First-principles data

- Ni3Rh4Ir in C2/m: r2SCAN volume per atom 13 A^3/atom
- HgPdRh2O6 in Cmmm: r2SCAN volume per atom 12 A^3/atom
- Hg2AsP2Cl in C2/c: r2SCAN volume per atom 23 A^3/atom
- LaRh2GaGe in I4mm: r2SCAN volume per atom 19 A^3/atom
- NdCdPO in R-3m: r2SCAN volume per atom 20 A^3/atom
- C30H48O in P1: r2SCAN+rVV10 volume per atom 7 A^3/atom
- MgRh3Ga2 in P4/mmm: r2SCAN volume per atom 14 A^3/atom
- C6H5BrN2O2 in Pna21: r2SCAN+rVV10 volume per atom 11 A^3/atom; vs measured: volume 11.49 Å³/atom (296 K, diffraction)
- Sr2NpTiO6 in C2/m: r2SCAN volume per atom 14 A^3/atom
- Sc6CoPt5 in Cmmm: r2SCAN volume per atom 17 A^3/atom
- Pb2YSbO6 in C2/c: r2SCAN volume per atom 14 A^3/atom; vs measured: volume 14.33 Å³/atom (300 K, diffraction)
- C8H6Br4 in P21/c: r2SCAN+rVV10 volume per atom 14 A^3/atom; vs measured: volume 14.36 Å³/atom (100 K, diffraction)